GeO2Zn (P4mm, tetragonal), at a pressure of 1 GPa by HSE06@PBE → calculated smallest direct gap 2.556 eV
Br4Si (P2_1/c, monoclinic), at a pressure of 1 GPa by rev-vdW-DF2 → calculated smallest direct gap 3.858 eV
Cl3Ge2Mg2N3 (R3, rhombohedral), ε_biax = +2.4% in the (10-10) plane by HSE06 hybrid DFT → calculated smallest direct gap 2.948 eV
ordered In0.5Ga0.5S, two-dimensional crystal, at the lattice parameters of InGaSe2 by DFT (PBEsol) → calculated smallest direct gap 1.369 eV
wurtzite MgTe, [1-100] axis strained uniaxially by +2% by HSE06@PBE → calculated smallest direct gap 3.206 eV [observed: unstrained MgTe (β, wurtzite, P63mc): band gap 3.49 eV (direct)]
ordered Ge1.5Si1.5N4 (Cc, monoclinic), [010], [001] shear strain component = +4.5% by DFT (PBE) → calculated smallest direct gap 3.544 eV
HfZr3O8 (P2) by GW (G₀W₀@PBEsol) → calculated smallest direct gap 6.100 eV
HfS5Se5Sn3Ti (P3m1, trigonal), ε_biax = -0.75% in the (0001) plane by PBE0 → calculated smallest direct gap 1.425 eV
O4SiZr (Amm2, orthorhombic) by HSE06@PBE → calculated smallest direct gap 6.496 eV
Ba2HfO6Ti (Fm-3m, cubic) by WC → calculated smallest direct gap 2.456 eV
LiO3Ta (Cmcm, orthorhombic) by HSE06@PBE → calculated smallest direct gap 5.604 eV [observed: LiO3Ta (R3c): smallest direct gap 4.9 eV (298 K)]
ordered In0.75Ga0.25P (P-43m, cubic) by AM05 → calculated smallest direct gap 0.874 eV [observed: In0.75Ga0.25P (P63mc): band gap 1.6 eV (nanostructure, 10 K, photoluminescence assigned to band-to-band emission)]
Ge5Si9 (R3m, rhombohedral), [0001] axis strained uniaxially by +0.75% by GFN1-xTB (tight binding) → calculated smallest direct gap 0.700 eV
Ag3PS4 (Pmn2_1, orthorhombic) by HSE06@PBE → calculated smallest direct gap 2.267 eV [observed: band gap 2.43 eV (powder, diffuse reflectance)]
CsKBr2 (P-3m1) by r2SCAN meta-GGA → calculated smallest direct gap 4.863 eV
ordered Sn0.125Si0.875C (P3m1, trigonal), [0001] axis strained uniaxially by -3% by PBE+D3 → calculated smallest direct gap 2.729 eV
Bi4SnTe7 (P-3m1, trigonal), ε_biax = +1.5% in the (0001) plane by HSE06@PBE (remark: doubtful: the step to a band edge, which was taken from another method's bands, may not hold here) → calculated smallest direct gap 0.457 eV
AlGa2PSb2 (Imm2, orthorhombic) by HSE06@PBE → calculated smallest direct gap 0.718 eV
MoS2Se2W (P3m1, trigonal), ε_biax = +1.5% in the (0001) plane by PBE0 → calculated smallest direct gap 2.383 eV [observed: MoS2Se2W (alloy, P63/mmc): optical gap 1.74 eV (nanostructure, UV-Vis absorbance)]
BiC2V (P6_3mc, hexagonal) by DFT (PBE) → calculated smallest direct gap 0.732 eV
In2N4ScY (P2/m, monoclinic) by DFT (PBE) → calculated smallest direct gap 2.155 eV
ordered CdS0.5Te0.5 (P3m1, trigonal) by HSE06+D3(BJ) → calculated smallest direct gap 0.905 eV
Al2As4BIn (Pm, monoclinic), [100] axis strained uniaxially by -2.4% by DFT (PBEsol) → calculated smallest direct gap 0.514 eV
Si11Sn (R3, rhombohedral) by DFT-LDA → calculated smallest direct gap 0.784 eV
CdGeO4Zn (Imma, orthorhombic) by r2SCAN0 → calculated smallest direct gap 3.768 eV
GeN2OSi (Cc, monoclinic), (100) biaxial strain, ε_∥ = +1.5%, ε_⊥ = 0 by DFT (PBE) → calculated smallest direct gap 3.390 eV
PbSe2Zn (Cm, monoclinic) by HSE06@PBE → calculated smallest direct gap 1.582 eV
O5Ta2 (I4/mmm, tetragonal), at a pressure of 5 GPa by HSE06@PBE → calculated smallest direct gap 3.564 eV [observed: O5Ta2 (Amm2) at ambient pressure: band gap 4.0 eV (powder, diffuse reflectance)]
h-ScN (P63/mmc), started as wurtzite by GW (G₀W₀@PBE) → calculated smallest direct gap 2.204 eV [observed: ScN (rock-salt, Fm-3m): smallest direct gap 2.1 eV]
cubic NbO3Rb by GW (G₀W₀@PBE) → calculated smallest direct gap 2.666 eV
MgCdO2 (P3m1) by AM05 → calculated smallest direct gap 0.824 eV
Li2NbO6Ta (Fm-3m, cubic) by DFT-LDA → calculated smallest direct gap 1.894 eV